DFT results

Sr2SiH8 [C2/m] by evGW0@r²SCAN => calculated band gap 5.22 eV
BaSc2Se4O12 [P-1] by r²SCAN => calculated band gap 4.52 eV
PtPd2Te3Se3 [P3m1] by LAK => calculated band gap 0.00 eV
Cs₃Na₆SbAs₂O₁₂ [I222], +4.5% shear strain between [010] and [001] by r²SCAN => calculated band gap 3.50 eV
Cd3S2Te [Cm] by PBEsol+D3(BJ) => calculated band gap 0.49 eV
1T''-NbTe₂ by HSE => calculated band gap 0.00 eV [observed: band gap = 0 eV (a metal, no gap)]
ordered Hf₀.₅Ti₀.₅Te₂ [Imma] by r²SCAN+rVV10 => calculated band gap 0.00 eV
La2Hf2O7 [P21] by HSE => calculated band gap 5.87 eV [observed: La2Hf2O7 (Fd-3m): band gap = 5.6 eV (film, photoconductivity)]
Sr3Hg2P4 [C2/m], +3% biaxial strain in the (010) plane, other dimensions held by GGA-PBEsol => calculated band gap 0.00 eV
SrHOI [P63mc] by ωB97X => calculated band gap 8.80 eV
β-SrSi2 [I41/amd] by HSEsol => calculated band gap 0.00 eV [observed: SrSi2 (SrSi2 type, P4332): band gap = 0.04 eV (thermal gap from carrier density at 180-300 K, Hall carrier density)]
Ru2GeSi [P21] by HSE => calculated band gap 0.64 eV [observed: RuSi0.5Ge0.5 (alloy, P213): band gap = 0.2 eV (electrical transport)]
Pd5NiGe4 [Pm], +0.75% uniaxial strain along [100] by HSE => calculated band gap 0.00 eV
Cs2TlAs [Amm2] by CAM-B3LYP => calculated band gap 2.88 eV
CuNbMo₁₄ [Cmmm], at 6 GPa by GGA-PBEsol => calculated band gap 0.00 eV
Sr3Bi2S4Te2 [R-3m] by rev-vdW-DF2 => calculated band gap 1.06 eV
PdF₃ [R3̄c], +3.6% biaxial strain in the (10-10) plane, other dimensions held by r²SCAN => calculated band gap 0.00 eV
Sn₂VSe₅S [Cm] by LDA => calculated band gap 0.00 eV
Sb₂AsTe [C2/m] by HISS => calculated band gap 0.00 eV
LaAuO2 [P2/c] by revM06 => calculated band gap 3.61 eV
Zr₂Ru₃CoSi₂Ge [Amm2] by GGA-PBEsol => calculated band gap 0.00 eV
Ba₂UMnS₆ [Fm3̄m] by r²SCAN => calculated band gap 0.47 eV
Al3B4N6As [R3m] by HSE => calculated band gap 0.00 eV
β-Ga₂Se₃ [Cc], +1% uniaxial strain along [010], other dimensions held by r²SCAN => calculated band gap 1.60 eV [observed: unstrained Ga2Se3 (β, Cc): band gap = 1.98 eV (300 K, indirect, optical absorption)]